Calculated properties

* YPd2Sn (Fm-3m), at 7.5 GPa: DFT-HSE06 mean atomic volume 18.2 Å3/atom; vs experimental value: YPd2Sn (Fm-3m) at ambient pressure: volume = 18.96 Å³/atom (diffraction)
* Zr2Ni4ZnAl (P-3m1): DFT-PBEsol mean atomic volume 14.1 Å3/atom
* ordered Sn0.5Ge0.25Si0.25 (Pmm2, orthorhombic), (001)-plane biaxial strain: +1.5%: GFN1-xTB (tight binding) mean atomic volume 27.9 Å3/atom
* Rh3As2 (P-4m2): DFT-PBEsol mean atomic volume 15.2 Å3/atom
* ordered ZrTa0.5Nb0.5Ge (P-4m2, tetragonal): revTPSS mean atomic volume 18.4 Å3/atom
* BaNi2Cu3 (P6/mmm, hexagonal): DFT-HSE06 mean atomic volume 16.0 Å3/atom
* double perovskite Ba2ScTaO6: mBEEF mean atomic volume 14.1 Å3/atom
* NaCdBi (F-43m, cubic): AM05 mean atomic volume 29.7 Å3/atom